crystal	space group	case	lab value	method	PBEsol equilibrium volume [Å³ per atom]	PBEsol formation enthalpy ΔH_f at 0 K [eV per atom]
orthorhombic NbPS	Immm	compare: mixture	volume 16.08 Å³/atom (diffraction)	DFT-PBEsol	15.78	-0.949
monoclinic Sr5La7Cu12O36	C2	compare: mixture	-	DFT-PBEsol	11.14	-1.833